r2SCAN gives RbAg5Se3 [P4/nbm] a net magnetization of 0.00 Bohr magnetons per atom.

r²SCAN+U predicts that Tl2V3O8 [P4bm] has an atomic volume of 16.7 A^3/atom.

r²SCAN+rVV10 gives Ag<sub>2</sub>PbTe<sub>3</sub> [Imm2, No. 44] an atomic volume of 33.9 A^3/atom.

r2SCAN gives the (111) surface plane of Sr<sub>2</sub>Pd<sub>2</sub>Sb [C2/c, No. 15] a specific surface energy of 0.81 J/m^2.

r²SCAN, harmonic gives Zn<sub>2</sub>AlO<sub>2</sub>N [Cc, No. 9] a r2SCAN-calculated lowest optical vibrational frequency at Γ (minus sign for imaginary modes) of 114 1/cm, a highest zone-centre mode frequency from r²SCAN, neglecting LO–TO splitting of 776 1/cm, a min. cell-doubling phonon freq. (r2SCAN, imaginary as negative) of 86 1/cm, a softest unstable phonon frequency calculated with the r2SCAN functional (negative, or 0 if there is none) of 0 1/cm, a highest phonon frequency calculated with r2SCAN of 850 1/cm and a ⟨ω<sub>ph</sub>⟩ (r2SCAN) of 393 1/cm.

r²SCAN+rVV10 gives GaAs an atomic volume of 22.5 A^3/atom. In the lab, it shows a volume of 22.59 Å³/atom (diffraction).

r2SCAN predicts that the (010) surface of Sc5SbSe4 [Immm] has a workfunction of 3.01 eV.

r²SCANh predicts that ordered Rb<sub>1.5</sub>Na<sub>0.5</sub>RuO<sub>4</sub> [P-3m1, No. 164] has a ΔH<sub>f</sub> of -1.45 eV/atom.